## rhombohedral caesium oxide (No. 166)
HSE results
average volume per atom: 37.2 Å^3/atom
measured: volume 33.10 Å³/atom (diffraction)

## hexagonal MgIr3B4 (No. 176)
r2SCAN+rVV10 results
maximum plasma energy ħω_p: 4.11 eV
ωp,max/ωp,mid: 2.0

## monoclinic LiLaGeS4 (No. 4)
r²SCAN results
magnetization M: 0.00 μB per atom

## tetragonal NaAl2Ge (No. 139)
r²SCAN results
average volume per atom: 19.7 Å^3/atom

## orthorhombic barium telluride (No. 63)
r2SCAN+rVV10 results
magnetization M: 0.00 μB per atom

## AgMgCl3 (Cmcm)
r²SCAN results
remark: without LO-TO splitting
highest-frequency Γ mode without LO–TO splitting: 314 cm-1

## tetragonal BeCN2 (No. 119)
HSE results
computed min. direct gap: 5.61 eV
calculated density: 2.15 g/cm^3

## cubic Co3Ge7 (No. 229)
r²SCAN results
magnetization M: 0.00 μB per atom

## orthorhombic SrPtCd2 (No. 63)
r²SCAN results
solar absorptance αs (flat surface): 38 %
plasmonic FOM (−Re ε/Im ε) at 532 nm: 0.55
reflectance (532 nm): 58 %
luminous transmittance in daylight (10 nm film): 33 %
difference in %R between polarizations (λ = 532 nm): 15 points

## triclinic Bi4GaB11S24 (No. 1)
r2SCAN+rVV10 results
decomposition energy (negative if stable): 42 meV per atom

## cubic Sr2RhHg (No. 225)
GGA-PBEsol results
average volume per atom: 25.8 Å^3/atom

## AlZrF7 (Cmme)
r²SCAN results
K0: 91 GPa